Formula & Space group & Case & Functional & Remark & Result & measured \\
\hline
IrRhCo2 & R-3m & - & RPBE & - & total magnetic moment per atom 1.0 μB per atom & - \\
MgHfO3 & Pm-3m & - & DFT (PBE) & - & min. optical phonon freq. at Γ (imag. as negative) -249.2 1/cm; linear birefringence (e-ray index minus o-ray index) 0.000 & - \\
SiC & P6$_3$/mmc, #194 & - & PET-MAD-S 1.6 (machine-learned potential) & doubtful: it includes the strain energy of another functional's geometry & formation energy per atom 0.2 eV atom⁻¹ & SiC (phase not stated): formation enthalpy -65.3 kJ/mol (298 K, marked uncertain) \\
SnGeSi$_2$O$_8$ & P3, #143 & at 6 GPa & DFT (r2SCAN) & - & theoretical smallest valence-to-conduction band gap at the same k-point 3.753 eV & - \\
wurtzite GaN & P6$_3$mc, #186 & +3% biaxial strain in the (0001) plane & DFT (PBE) & - & lattice strain perpendicular to the (0001) planes -1.296 % & - \\
Ge$_5$SiN$_8$ & I$\bar{4}$, #82 & - & PBE0@PBE & - & theoretical smallest valence-to-conduction band gap at the same k-point 4.363 eV & - \\
PtSeTe & P3m1, #156 & at 0.5 GPa & PBE+D3(BJ) & - & volume strain ε$_V$ -0.673 % & - \\
Sc$_2$V$_3$Sn & P6$_3$/mmc, #194 & - & DFT (PBE) & - & formation energy per atom -0.1 eV atom⁻¹ & - \\
Cu & Fm$\bar{3}$m, #225 & - & DFT (PBE) & - & electronic DOS in a window of about ±0.2 eV centered on the Fermi energy 0.305 states/eV per atom; mean Fermi velocity ⟨v$_F$⟩ 10.90 10⁵ m/s; Voigt–Reuss–Hill shear modulus 50.16 GPa; Hill Young's modulus E$_H$ 134.2 GPa; elastic constant C$_{11}$ 172.6 GPa; elastic constant C$_{12}$ 120.8 GPa & shear modulus 48.3 GPa (fcc), Young's modulus 130 GPa (fcc, 298 K), C11 171 GPa (single crystal, 298 K), C12 121.4 GPa (single crystal, 300 K) \\
Si$_2$AsP & - & two-dimensional (2D) nanosheet, +4% biaxial strain in its plane & DFT (PBE) & - & avg. NN distance r$_{NN}$ 2.346 Å; out-of-plane distance between the outermost atoms 4.608 Å; min. P–1NN distance 2.296 Å; longest P–X distance (X = first-shell neighbor) 2.355 Å & - \\
Hf$_3$CN$_2$ & P6$_3$22, #182 & +2.4% biaxial strain in the (0001) plane & DFT (r2SCAN) & doubtful & strain energy 26.86 meV/atom & - \\
rock-salt HfC & Fm$\bar{3}$m, #225 & - & DFT (r2SCAN) & - & atomic volume 12 A^3/atom & - \\
cubic BaMoO$_3$ & - & - & DFT (PBEsol) & - & ρ$_{calc}$ 7.224 g/cm³; avg. NN distance r$_{NN}$ 2.173 Å; a-axis lattice constant 4.014 Å; ⟨d$_{NN}$⟩ (Ba site, 12-fold coordination) 2.838 Å & density 7.08 g/cm³ (cubic perovskite, theoretical density), a = 4.04 Å (cubic perovskite) \\
GaP & R$\bar{3}$m, #166 & +1% biaxial strain in the (11-20) plane & revPBE+D3(BJ) & - & hole conductivity effective mass (directional harmonic mean) 0.224 m_0 & unstrained GaP (F-43m): hole mass 0.6 m_e (weighted average) \\
W$_2$Ni & Fm$\bar{3}$m, #225 & - & DFT (PBEsol) & - & formation energy per atom 0.8 eV atom⁻¹ & - \\
Ag$_2$CuSn & Pmm2, #25 & - & DFT (r2SCAN) & doubtful: it includes the strain energy of another functional's geometry & formation energy per atom 0.1 eV atom⁻¹ & - \\
Hf$_2$SeSF$_4$ & P4/mmm, #123 & +1.8% shear strain between [001] and [110] & DFT (PBE) & - & avg. NN distance r$_{NN}$ 2.178 Å; min. S–1NN distance 2.418 Å; longest S–X distance (X = first-shell neighbor) 2.424 Å & - \\
ZrVCN & P4/mmm, #123 & - & DFT (PBEsol) & doubtful & elastic constant C$_{13}$ 118.2 GPa; elastic constant C$_{33}$ 497.0 GPa; elastic constant C$_{44}$ 145.4 GPa; Poisson's ratio ν$_H$ in the Hill approximation 0.232; longitudinal wave velocity of the polycrystalline aggregate 8.823 km s⁻¹; aggregate shear-wave velocity V$_S$ 5.213 km s⁻¹ & - \\
SnCdO$_2$ & P4mm, #99 & on the lattice of SnMgO2 & r²SCAN+rVV10 & - & theoretical energy band gap 0.6 eV & - \\
LiPbBi & F-43m & - & DFT (PBEsol) & - & formation energy per atom -0.1 eV atom⁻¹ & - \\
R8 Si & R$\bar{3}$, #148 & -1% biaxial strain in the (0001) plane & spline MEAM (force field) & doubtful: this method may have relaxed the cell to another structure than the given one & strain energy 4.103 meV/atom; average in-plane stress (tensile positive) -3.784 GPa & - \\
Pb$_2$ZrTiO$_6$ & I4/m, #87 & - & DFT (PBEsol) & - & theoretical smallest valence-to-conduction band gap at the same k-point 2.229 eV & - \\
Ca$_2$SbPO$_6$ & Fm$\bar{3}$m, #225 & at 4 GPa & MACE-MPA-0 (machine-learned potential) & - & atomic volume 12 A^3/atom & - \\
PtNiGe$_2$ & Pmn2$_1$, #31 & +1.8% shear strain between [010] and [001] & DFT (PBEsol) & - & avg. NN distance r$_{NN}$ 2.418 Å; min. Pt–1NN distance 2.398 Å; longest Pt–X distance (X = first-shell neighbor) 2.903 Å & - \\
WMoCo2Al4 & Pmm2 & - & DFT (PBE) & not the ground state & electronic DOS in a window of about ±0.2 eV centered on the Fermi energy 0.795 states/eV per atom; spin polarization ratio near the Fermi energy 6.06 %; largest on-site spin moment 1.009 Bohr magnetons & - \\
Hf$_3$SSe$_5$ & R3, #146 & +1% biaxial strain in the (0001) plane & r²SCAN+D3(BJ) & - & a-axis lattice constant 6.511 Å; c-axis lattice parameter 18.41 Å; ρ$_{calc}$ 7.093 g/cm³; avg. NN distance r$_{NN}$ 2.611 Å; min. S–1NN distance 2.541 Å; longest S–X distance (X = first-shell neighbor) 2.541 Å & - \\
PbCd3Se4 & R3m & - & SevenNet-0 (machine-learned potential) & - & min. optical phonon freq. at Γ (imag. as negative) 18.60 1/cm & - \\
WMoTe$_4$ & P$\bar{6}$m2, #187 & +1.5% biaxial strain in the (0001) plane & rev-vdW-DF2 & - & theoretical energy band gap 0.6 eV & - \\
PdNi$_3$Si$_4$ & Pm, #6 & +1% uniaxial strain along [001] & GFN1-xTB (tight binding) & doubtful: it relaxed to a cell whose proportions differ from the given one's by over 8% & strain energy 0.395 meV/atom; σ (uniaxial, tension positive) 0.713 GPa & - \\
zinc-blende CdSe & F-43m & +3% uniaxial strain along [001] & DFT (r2SCAN) & - & strain energy 2.008 meV/atom; σ (uniaxial, tension positive) 0.812 GPa & - \\
LiGaAsCl & I2$_1$2$_1$2$_1$, #24 & -2% biaxial strain in the (010) plane & DFT (PBE) & - & strain energy 2.845 meV/atom; average in-plane stress (tensile positive) -0.862 GPa & - \\
wurtzite CdS & P63mc & - & DFT (PBE) & - & atomic volume 26 A^3/atom & volume 25.12 Å³/atom (diffraction) \\